Simulation summary

According to r2SCAN, AgCuSe (Pnma) has a mean atomic volume of 19.2 Å^3/atom. Experiment gives AgCuSe (Pmmn) a volume of 17.57 Å³/atom (diffraction).